{"formula": "Ta₂GaC MAX phase", "xc": "PBEsol", "formation energy from the elements [eV/atom]": -0.58}
{"formula": "CuPt-ordered GaP₀.₅As₀.₅", "sg": "R3m, no. 160", "xc": "PBE+D3(BJ)", "remark": "doubtful: it includes the strain energy of another functional's geometry", "formation energy from the elements [eV/atom]": -0.34}
{"formula": "CoCu₃", "sg": "R3̄m, no. 166", "xc": "PBEsol", "formation energy from the elements [eV/atom]": 0.08}
{"formula": "Au₉HgSn₂", "sg": "C2, no. 5", "xc": "PET-OMat-S (machine-learned potential)", "formation energy from the elements [eV/atom]": -0.03}
{"formula": "B1 InN", "xc": "PBE", "formation energy from the elements [eV/atom]": 0.16, "experiment": "InN (wurtzite, P63mc): formation enthalpy = -17.6 kJ/mol (298 K)"}
{"formula": "ordered AlP₀.₈As₀.₂", "sg": "R3m, no. 160", "xc": "SevenNet-l3i5 (machine-learned potential)", "formation energy from the elements [eV/atom]": -0.61}
{"formula": "GePbSi₂C₃Sn", "sg": "Pm, no. 6", "xc": "PBEsol", "formation energy from the elements [eV/atom]": 0.61}
{"formula": "Sn₂AsBr", "sg": "Pmn2₁, no. 31", "xc": "LDA", "remark": "doubtful: it includes the strain energy of another functional's geometry", "formation energy from the elements [eV/atom]": -0.39}
{"formula": "HFeSe₂", "sg": "Pnnm, no. 58", "xc": "vdW-DF-C09", "remark": "doubtful: it includes the strain energy of another functional's geometry", "formation energy from the elements [eV/atom]": -0.11}
{"formula": "TaC", "sg": "F-43m", "xc": "r2SCAN+rVV10", "remark": "doubtful: it includes the strain energy of another functional's geometry", "formation energy from the elements [eV/atom]": -0.23, "experiment": "TaC (Fm-3m): formation enthalpy = -35 kcal/mol (298 K)"}
{"formula": "TaWMo2Si8", "sg": "Pmmm", "xc": "optB88-vdW", "formation energy from the elements [eV/atom]": -0.22}
{"formula": "Ni₆Cd₂HgPb₃", "sg": "P6̄m2, no. 187", "xc": "r2SCAN", "remark": "doubtful: it includes the strain energy of another functional's geometry", "formation energy from the elements [eV/atom]": 0.05}
{"formula": "BiSbAs2SeTe5", "sg": "Cm", "xc": "PBE+D3(BJ)", "formation energy from the elements [eV/atom]": -0.07}
{"formula": "HfTiGeSi3", "sg": "C2", "xc": "r2SCAN", "formation energy from the elements [eV/atom]": -0.44}
{"formula": "Ag3AsS3", "sg": "R3c", "xc": "PBEsol", "formation energy from the elements [eV/atom]": -0.09, "experiment": "formation enthalpy = -111.3 kJ/mol, or -0.1648 eV/atom (powder, 298 K, high-temperature reaction calorimetry)"}
{"formula": "Ba2SnTiO6", "sg": "Fm-3m", "xc": "RPBE", "formation energy from the elements [eV/atom]": -2.42}
{"formula": "ordered Ba₀.₅Sr₀.₅ZrO₃", "sg": "Cmcm, no. 63", "xc": "PBE", "formation energy from the elements [eV/atom]": -3.31}
{"formula": "WMoGeSi3", "sg": "Cm", "xc": "PET-MAD-S 1.6 (machine-learned potential)", "formation energy from the elements [eV/atom]": -0.27}
{"formula": "Na₂Cd₃S₄", "sg": "P4̄3m, no. 215", "xc": "PBEsol", "formation energy from the elements [eV/atom]": -0.70}
{"formula": "luzonite-type InGa3P4", "sg": "P-43m", "xc": "PBE", "formation energy from the elements [eV/atom]": -0.35}
{"formula": "ZrSiC₂", "sg": "R3m, no. 160", "xc": "LDA", "remark": "doubtful: it includes the strain energy of another functional's geometry", "formation energy from the elements [eV/atom]": 0.05}
{"formula": "ordered Mg₀.₅Zn₀.₅SiN₂", "sg": "P2₁, no. 4", "xc": "LDA", "remark": "doubtful: it includes the strain energy of another functional's geometry", "formation energy from the elements [eV/atom]": -1.31}
{"formula": "ordered TiSi₀.₇₅Ge₀.₂₅", "sg": "Fmmm, no. 69", "xc": "r2SCAN", "formation energy from the elements [eV/atom]": -0.51}
{"formula": "K2MgZnF6", "sg": "Fm-3m", "xc": "r2SCAN", "remark": "doubtful: it includes the strain energy of another functional's geometry", "formation energy from the elements [eV/atom]": -3.19}
{"formula": "TiGaO₃", "sg": "R3c, no. 161", "xc": "PBE", "remark": "doubtful: it includes the strain energy of another functional's geometry", "formation energy from the elements [eV/atom]": -2.23}
{"formula": "ordered Cs₀.₅K₁.₅PO₃F", "sg": "Pmn2₁, no. 31", "xc": "LAK", "remark": "doubtful: it includes the strain energy of another functional's geometry", "formation energy from the elements [eV/atom]": -2.64}
{"formula": "emplectite (CuBiS₂)", "xc": "r2SCAN", "remark": "doubtful: it includes the strain energy of another functional's geometry", "formation energy from the elements [eV/atom]": -0.37, "experiment": "formation enthalpy = -138.2 kJ/mol (298 K, EMF)"}
{"formula": "PbSn", "sg": "Cm, no. 8", "xc": "PBEsol", "formation energy from the elements [eV/atom]": 0.18}
{"formula": "TaWGe₂Si₂", "sg": "Amm2, no. 38", "xc": "PBEsol", "formation energy from the elements [eV/atom]": -0.29}
{"formula": "ScNbGa2", "sg": "P4/mmm", "xc": "MACE-MPA-0 (machine-learned potential)", "formation energy from the elements [eV/atom]": -0.42}
{"formula": "Zn₃S₂Se", "sg": "P3m1, no. 156", "xc": "PBE+D3(BJ)", "remark": "doubtful: it includes the strain energy of another functional's geometry", "formation energy from the elements [eV/atom]": -0.78}
{"formula": "spinel MgIn₂O₄", "sg": "Fd3̄m, no. 227", "xc": "PBEsol", "formation energy from the elements [eV/atom]": -1.93}